Calculated properties

According to DFT-PBEsol, SnCaCl6 [P312] (remark: doubtful) has a directional harmonic mean hole mass ⟨1/m_h*⟩⁻¹ of 4.264 m_e. According to r2SCAN+D3(BJ), C6H7N3O3 [P21/c] has a V/N of 9 Å³ per atom. In the lab, it shows a volume of 9.12 Å³/atom (100 K, diffraction). According to PET-OMat-S (machine-learned potential), V2Ni [I4/mcm] has a V/N of 13 Å³ per atom. According to MN15-L, Zr3TiO8 [P-43m] (+1.2% biaxial strain in the (001) plane) (remark: doubtful) has a m_e* of 2.24 m_e. According to DFT (LDA), Au4HfScSi2 [Amm2] has an electronic DOS in a window of about ±0.2 eV centered on the Fermi energy of 0.317 states/eV per atom. At the DFT-HSE06 level, TaBiSr2O6 [Fm-3m] shows a V/N of 15 Å³ per atom. According to DFT-PBEsol, Mg4KAs3 [R-3m] (keeping the KMg4Sb3 lattice) (remark: doubtful: the gap is so narrow that the bands may be inverted) has a m_e* of 0.07 m_e. At the DFT-HSE06 level, ordered In0.875Al0.125P [Amm2] shows a calculated smallest direct gap of 1.675 eV. According to DFT-PBEsol, BaSi4O9 [C2] has a V/N of 11 Å³ per atom. At the DFT-PBEsol level, Mg3SSe2 [P3m1] shows a low-frequency dielectric constant of 7. At the r2SCAN+rVV10 level, ordered Zr0.25Ti0.75O2 [Pm] shows a directional harmonic mean hole mass ⟨1/m_h*⟩⁻¹ of 1.515 m_e. According to mBEEF, PtTbC2 [Amm2] (under uniaxial strain of +2% in the [100] direction, other dimensions fixed) has an electronic DOS in a window of about ±0.2 eV centered on the Fermi energy of 0.822 states/eV per atom, a mean Fermi speed of 1.322 10⁵ m/s, a spin polarization around the Fermi energy of -77.63 % and a largest local spin magnetic moment μ_spin of 5.608 μ_B. According to B1WC, MoY2Ba3O9 [P-3m1] has a calculated bandgap of 3.2 eV. According to GLLB-SC, a sheet of InSiTe3 has a directional harmonic mean hole mass ⟨1/m_h*⟩⁻¹ of 0.358 m_e. According to PET-OMAD-S (machine-learned potential), Li8Mg [I4/mmm] (remark: doubtful: it relaxed to a cell whose proportions differ from the given one's by over 8%) has a lowest zone-center optical phonon frequency (negative if imaginary) of 145.1 cm-1. At the DFT-r2SCAN level, Ga2Ni4FeMn [P4/mmm] shows a lowest zone-center optical phonon frequency (negative if imaginary) of 157.2 cm-1.